r2SCAN+rVV10 run on In₂Al₂Te₃S₃ (Cm) finished: atomic volume = 27.9 Å3/atom
PET-MAD-S 1.6 (machine-learned potential) run on RuPt₂AgAl₂ (P4̄m2) (remark: without LO-TO splitting) finished: top zone-centre optical mode = 326 cm^-1
PET-OMAD-S (machine-learned potential) run on LaTeI (P4/nmm) finished: lowest ω_opt(Γ) (< 0 if imaginary) = 31.21 cm^-1
hybrid DFT (HSE06) run on NbTi₃C₄ (Cmmm) finished: atomic volume = 10.2 Å3/atom
DFT (r2SCAN) run on AgAl4 (R-3m), +2% uniaxial strain along [11-20] (remark: without LO-TO splitting) finished: top zone-centre optical mode = 344 cm^-1
r2SCAN+D3(BJ) run on CsCd₂BO₃Cl₂ (R32) finished: atomic volume = 26.5 Å3/atom
DFT (LDA) run on Sr₂CdBiSb (Cmc2₁) finished: computed band gap = 0.23 eV
DFT (r2SCAN) run on TiV2Co6Sn3 (Immm) finished: magnetization M = 0.67 μ_B/atom
DFT-PBEsol run on Ge2Si3 (Cm) finished: heat of formation = 0.01 eV/atom
DFT (r2SCAN) run on VMoAs₂ (P3̄m1) finished: electronic density of states near the Fermi level (within about 0.2 eV) = 0.571 states/eV per atom, mean Fermi velocity ⟨v_F⟩ = 3.284 10⁵ m/s, directionally averaged bare plasma frequency = 3.608 eV, ħω_p,ab = 3.408 eV, bare c-axis plasma frequency ω_p,c = 3.978 eV, ρ_0λ averaged over transport directions = 14.21 10⁻¹⁶ Ω m²
r2SCAN+rVV10 run on Ba₄Li₃AgP₄ (Imm2) finished: heat of formation = -1.06 eV/atom
hybrid DFT (HSE06) run on V3Te4 (P63/m) finished: atomic volume = 22.8 Å3/atom; vs experiment: V3Te4 (C2/m): volume 22.29 Å³/atom (diffraction)
DFT-PBEsol run on ZrOsIrAl (F4̄3m) finished: hole effective mass (harmonic mean over directions) = 0.133 m_0, G_VRH = 120.1 GPa, polycrystalline Young's modulus (Hill) = 308.3 GPa, elastic constant C11 = 393.4 GPa, elastic constant C12 = 159.7 GPa
DFT-PBEsol run on stannite Cu2CdGeSe4 (I-42m), -0.8% uniaxial strain along [100] finished: energy difference ΔE with respect to the unstrained lattice = 0.176 meV/atom, tension-positive uniaxial stress = -0.310 GPa
PET-MAD-S 1.6 (machine-learned potential) run on W₃Te₄ (P6₃/m) finished: G_VRH = 40.09 GPa, polycrystalline Young's modulus (Hill) = 98.72 GPa, elastic constant C11 = 109.8 GPa, elastic constant C12 = 41.80 GPa, elastic constant C13 = 26.61 GPa, elastic constant C33 = 142.4 GPa
r2SCAN+D3(BJ) run on ScOBr (C2/m) finished: density = 3.976 g/cm³, mean distance to the closest neighbouring atom = 2.331 angstrom, length of lattice vector a = 17.84 angstrom, b-axis length = 3.749 angstrom, unit-cell edge length c = 7.049 angstrom, β (conventional cell) = 93.54 deg
MS-PBEl run on TaTiSi₂C₄ (P3m1) finished: heat of formation = -0.06 eV/atom
AM05 run on Zn₄OS₃ (Pmn2₁) finished: computed band gap = 1.82 eV
HSE06+D3 run on AlCl₂I (C2/m), on the lattice of GaCl2I finished: lowest ω_opt(Γ) (< 0 if imaginary) = 29.66 cm^-1
r2SCAN+rVV10 run on ordered In₀.₈Al₀.₂As (I4̄m2) (remark: doubtful: it includes the strain energy of another functional's geometry) finished: heat of formation = -0.40 eV/atom
rSCAN run on CaLaPb₆ (Fm3̄m) finished: electronic density of states near the Fermi level (within about 0.4 eV) = 0.496 states/eV per atom
DFT (r2SCAN) run on Re₃N (P6̄m2) finished: electronic density of states near the Fermi level (within about 0.4 eV) = 0.415 states/eV per atom
DFT (r2SCAN) run on KTlCu₄Nb₂S₈ (Pm), +2% biaxial strain in the (100) plane finished: energy difference ΔE with respect to the unstrained lattice = 2.326 meV/atom, avg. in-plane stress (+ = tension) = 0.727 GPa
hybrid DFT (HSE06) run on RuSi₂Al₆ (P6̄2m) finished: atomic volume = 15.8 Å3/atom
hybrid DFT (HSE06) run on HfTi₂MoN₄ (P3m1) finished: computed band gap = 0.00 eV
rVV10 run on HfOI₂ (Cm) finished: highest Gamma-point phonon wavenumber of the calculated cell = 439.1 cm^-1
hybrid DFT (HSE06) run on NaI₂ (C2/m) finished: atomic volume = 40.2 Å3/atom
DFT-PBEsol run on ordered Ta₀.₇₅Nb₀.₂₅Pd (I4/mmm) finished: heat of formation = -0.33 eV/atom
PET-OMAD-S (machine-learned potential) run on B2 YZn (Pm3̄m) finished: atomic volume = 21.8 Å3/atom; vs experiment: volume 22.90 Å³/atom (diffraction)
DFT-PBEsol run on Ag₂SiS₃ (Cc), -1% uniaxial strain along [010] (remark: doubtful) finished: average electronic part of the relative permittivity = 7.628, direction-averaged n(0) = 2.762
DFT (r2SCAN) run on CdIn₂Se₄ (I4̄2m) finished: lowest ω_opt(Γ) (< 0 if imaginary) = 56.43 cm^-1
DFT-PBEsol run on AgCuZnTiSe₄ (I4̄) finished: CBM effective mass = 0.74 m_0